Calculated properties

In the lab, PbSnO3 (Fd-3m) shows a band gap of 2.8 eV (powder, UV-vis diffuse reflectance). With GW (G0W0 from PBEsol), we obtain for cubic perovskite PbSnO<sub>3</sub> (No. 221) a calculated minimum vertical band gap of 3.192 eV.

With DFT (LDA), we obtain for SnSiO4 (Pc) (-2% biaxial strain in the (001) plane) an electron effective mass m* of 0.56 m_e.